According to PET-OMAD-S (machine-learned potential), SrNiF6 (R-3m) (at 12 GPa) has a wavenumber of the lowest-lying optical phonon at the Brillouin zone centre (negative if imaginary) of -91.46 cm^-1. At the DFT-PBEsol level, CsO4Br (No. 216) (remark: doubtful: two programs disagree under PBEsol) shows a ΔE_f of -0.5 eV/atom. At the DFT (r2SCAN) level, Ag4Se3 (No. 141) shows a mass per unit volume of 5.709 g/cm3, a mean NN distance of 2.506 Å, a cell length a of 7.581 Å, a cell parameter along the c axis of 13.53 Å and a mean bond length between the Se site and its 4 nearest neighbours of 2.541 Å. At the r²SCAN+rVV10 level, La3CuSnSe7 (No. 173) (-4.5% uniaxial deformation along [11-20]) shows a V/N of 26 Å^3/atom. At the DFT (r2SCAN) level, Be4CdSSe4 (No. 44) shows an incompressibility of 75 GPa. According to r²SCAN+D4, BaCa2SiO5 (No. 111) has a m_e* of 0.44 m_e. At the MS2 level, FeIr2Mg3 (P4/mmm) (remark: not the ground state) shows a magnetic moment of 0.5 μB/atom. When unstrained InP (zinc blende, F-43m) is measured, the highest zone-centre phonon is 305 cm⁻¹ (single crystal, 300 K, Raman scattering). According to Vashishta (force field), wurtzite InP (P63mc) (-0.8% uniaxial strain along [11-20]) (remark: without LO-TO splitting) has a maximum zone-center phonon frequency (no LO-TO splitting) of 359 cm^-1. According to rVV10, HfZrSe2Te2 (No. 12) (-2.4% (100) biaxial strain, out-of-plane dimension fixed) has a density of electronic states g(E) within roughly 0.2 eV on either side of the Fermi level of 0.207 states/eV per atom, an elastic strain energy of 10.93 meV per atom and a ⟨σ_∥⟩ (tension positive) of -2.618 GPa. Measurements on In (I4/mmm) find a band gap of 0 eV (a metal, no gap). At the hybrid DFT (HSE06) level, indium (No. 63) shows a computed energy gap of 0.0 eV. Measurements on unstrained ZnO (hexagonal) find a band gap of 3.3 eV (298 K, direct, approximate). At the DFT (r2SCAN) level, zinc oxide (No. 186) (+1% (11-20) biaxial strain, out-of-plane dimension fixed) shows a computed energy gap of 1.1 eV. At the DFT-PBEsol level, Ba2La2O5 (No. 12) shows a computed minimum vertical band gap of 2.957 eV. When Pt3Pb (Pm-3m) is measured, the volume is 16.71 Å³/atom (diffraction). At the DFT-PBEsol level, L12 Pt3Pb shows a V/N of 17 Å^3/atom. At the M11-L level, Sc3S2 (No. 166) (sheared by +2.25% between the [11-20] and [0001] axes) (remark: doubtful: the run may have ended in a false, metastable or unconverged electronic or spin state) shows a density of electronic states g(E) within roughly 0.2 eV on either side of the Fermi level of 0.548 states/eV per atom. According to DFT (r2SCAN), Sr5CaAg4Li2 (C2/m) has a ΔE_f of -0.1 eV/atom. At the DFT (r2SCAN) level, B19 WIr (Pmma) (+0.75% biaxial strain in the (100) plane) (remark: without LO-TO splitting) shows a maximum zone-center phonon frequency (no LO-TO splitting) of 180 cm^-1. At the hybrid DFT (HSE06) level, Zn3In2O6 (R3m) (+3% biaxial strain in the (0001) plane) (remark: without LO-TO splitting) shows a maximum zone-center phonon frequency (no LO-TO splitting) of 623 cm^-1. According to hybrid DFT (HSE06), V2GeSi3 (No. 38) (at the lattice parameters of W2GeSi3) has a density of electronic states g(E) within roughly 0.2 eV on either side of the Fermi level of 0.353 states/eV per atom. According to DFT (r2SCAN), rhombohedral lanthanum aluminate (+2.4% (10-10) biaxial strain, out-of-plane dimension fixed) has a mean NN distance of 2.050 Å, a shortest bond length from Al to its first coordination sphere of 1.923 Å and a maximum first-shell bond length around aluminum of 1.945 Å. According to vdW-DF-cx, Pb2SnSeS2 (No. 15) has a V/N of 27 Å^3/atom. At the DFT (r2SCAN) level, GeC (P-6m2) (-1% biaxial strain in the (0001) plane) shows a V/N of 12 Å^3/atom. At the hybrid DFT (HSE06) level, BaCO3 (Imm2) shows a computed minimum vertical band gap of 6.015 eV. According to ωB97X, Ga4NP3 (No. 115) has a computed energy gap of 5.9 eV. At the rev-vdW-DF2 level, CaMg5Ge2O2 (No. 44) (remark: doubtful: it includes the strain energy of another functional's geometry) shows a ΔE_mix vs. Imma Ca3GeO and Imma Mg3GeO of 20.87 meV per atom. According to DFT (r2SCAN), WMo (No. 65) has a transverse sound velocity v_t of the polycrystalline aggregate of 3.109 km/s and a Debye characteristic temperature from elastic data of 411.3 K. At the DFT-PBEsol level, BaCoS2O8 (No. 12) shows a V/N of 14 Å^3/atom. At the r²SCAN+SOC level, Sn7Ge4Si (No. 156) shows a V/N of 30 Å^3/atom. At the DFT-PBEsol level, Ta6VCr2Co3 (No. 71) shows a density of electronic states g(E) within roughly 0.4 eV on either side of the Fermi level of 0.819 states/eV per atom, an electron spin polarization in an energy window around E_F of 18.97 % and a largest atomic spin magnetic moment of 0.830 μB. At the DFT (r2SCAN) level, BaMn2Bi2 (No. 139) (pressurized to 1.5 GPa) shows a V/N of 29 Å^3/atom. According to PET-OMat-S (machine-learned potential), Cd4SbAsBr2 (I-4) has an incompressibility of 24 GPa. At the hybrid DFT (HSE06) level, BeHg2Zn2Te5 (R3m) shows a V/N of 30 Å^3/atom. According to PET-MAD-S 1.6 (machine-learned potential), Ta2Zr2GeSi (No. 99) has a Voigt–Reuss–Hill shear modulus of 43.99 GPa, an isotropic Young's modulus in the Voigt–Reuss–Hill (VRH) scheme of 120.1 GPa, a single-crystal elastic constant C11 of 184.2 GPa, a single-crystal elastic constant C12 of 171.7 GPa, a single-crystal elastic constant C13 of 71.07 GPa and a single-crystal elastic constant C33 of 348.8 GPa.